Simulation summary

* Sr2MgCu3Ga4 in P-4m2, #115: r²SCAN mean atomic volume 19.9 A^3/atom
* CsK2Tl3I6 in C2/m, #12: r²SCAN+rVV10 mean atomic volume 44.8 A^3/atom
* Rh3PuO6 in Cmmm: r²SCAN mean atomic volume 11.8 A^3/atom
* Rb3Nd2TmTe6 in C2/m, #12: r²SCAN+rVV10 mean atomic volume 37.8 A^3/atom
* LaNi4Sn in Cmmm, #65: r²SCAN mean atomic volume 15.8 A^3/atom
* Ta5Mn3 in P4/mmm, #123: r²SCAN mean atomic volume 15.2 A^3/atom
* LaFeO2(O2) in P-1, #2: r²SCAN+U mean atomic volume 13.0 A^3/atom
* Sc2AlGe in P2_1/m, #11: r²SCAN mean atomic volume 20.0 A^3/atom
* Y2MgSi2 in P4/mbm, #127: r²SCAN mean atomic volume 21.8 A^3/atom
* K3TiCl7 in Cm, #8: r²SCAN+rVV10 mean atomic volume 28.4 A^3/atom
* Sr2CaBiN in P4/mmm, #123: r²SCAN+rVV10 mean atomic volume 26.5 A^3/atom
* Rb4CeAc3S8 in R-3m, #166: r²SCAN+rVV10 mean atomic volume 31.8 A^3/atom
* Sn2ClF3 in P2_1/m, #11: r²SCAN+rVV10 mean atomic volume 20.1 A^3/atom [expt.: Sn2ClF3 (P212121): volume = 20.39 Å³/atom (diffraction)]
* LaRhSi in P4/nmm, #129: r²SCAN mean atomic volume 22.1 A^3/atom
* CaY4Sb5 in Immm, #71: r²SCAN+rVV10 mean atomic volume 30.0 A^3/atom
* Tl5SbS4Cl2 in Amm2, #38: r²SCAN+rVV10 mean atomic volume 30.2 A^3/atom
* La2Nb3Si4 in P2_1/c, #14: r²SCAN mean atomic volume 19.5 A^3/atom
* Ag6Se2S in P4_2/mnm, #136: r²SCAN mean atomic volume 23.3 A^3/atom
* NaCu2O2 in Pnma: r²SCAN+U mean atomic volume 11.8 A^3/atom
* Ca8Al2Ge in Immm, #71: r²SCAN mean atomic volume 30.9 A^3/atom
* Y2IrPt3Ge4 in P-4m2, #115: r²SCAN mean atomic volume 18.1 A^3/atom
* CsSrTiI6 in P1: r²SCAN+U+rVV10 mean atomic volume 41.7 A^3/atom
* AcPS in Pnma: r²SCAN+rVV10 mean atomic volume 25.3 A^3/atom
* Rb2LiSbBr6 in Fm-3m: r²SCAN+rVV10 mean atomic volume 32.3 A^3/atom